Simulation summary

According to HSE06@PBE, Sr2BiNbO6 (I4/m) has a computed smallest direct gap of 3.452 eV.
According to hybrid DFT (HSE06), a 2D form of BiI<sub>3</sub> has a computed smallest direct gap of 3.463 eV.
According to GW (G0W0@PBE), CuPt-ordered GaAlAs<sub>2</sub> has a computed smallest direct gap of 1.478 eV.
According to HSEsol, zinc-blende SiGe has a computed smallest direct gap of 2.191 eV.
According to LAK, trigonal Sc<sub>2</sub>Al<sub>3</sub>BN<sub>6</sub> (P3m1, #156) (with the lattice vectors of Ga<sub>2</sub>Al<sub>3</sub>BN<sub>6</sub>) has a computed smallest direct gap of 2.650 eV.
According to hybrid DFT (HSE06), tetragonal MgHgS<sub>2</sub> (P-4m2, #115) (with the lattice vectors of CdHgS<sub>2</sub>) has a computed smallest direct gap of 2.007 eV.
According to hybrid DFT (HSE06), orthorhombic Al<sub>3</sub>B<sub>5</sub>As<sub>8</sub> (Pmm2, #25) has a computed smallest direct gap of 1.446 eV.
At the DFT (PBE) level, trigonal HfZrTiO<sub>6</sub> (P3m1, #156) shows a computed smallest direct gap of 1.975 eV.
According to DFT (PBEsol), Na5Cl3Br2 (Immm) has a computed smallest direct gap of 4.208 eV.
According to HSE06@PBE, monoclinic GeSi<sub>3</sub> (C2/m, #12) has a computed smallest direct gap of 1.417 eV.
According to rev-vdW-DF2, orthorhombic Pb<sub>2</sub>SSe (Amm2, #38) has a computed smallest direct gap of 0.882 eV. When PbS0.5Se0.5 (alloy, Fm-3m) is measured, the band gap is 0.33 eV (300 K).
At the PBE0@PBE level, NaO3F (P213) shows a computed smallest direct gap of 6.195 eV.
According to GW (G0W0@PBE), tetragonal ZrHfSe<sub>4</sub> (P-4m2, #115) has a computed smallest direct gap of 0.853 eV.
According to PBE0@PBE, hexagonal BaAlGaO<sub>3</sub>H<sub>2</sub> (P-62c, #190) (with the lattice vectors of BaAlGaO<sub>3</sub>F<sub>2</sub>) has a computed smallest direct gap of 4.602 eV.
At the DFT (PBE) level, orthorhombic KYTi<sub>2</sub>O<sub>6</sub> (Amm2, #38) shows a computed smallest direct gap of 2.807 eV.
According to HSEsol, MgGeO<sub>3</sub> ilmenite has a computed smallest direct gap of 5.868 eV. As measured, MgGeO3 (Pbca) has an optical gap of 5.68 eV (polycrystal, 295 K, diffuse reflectance).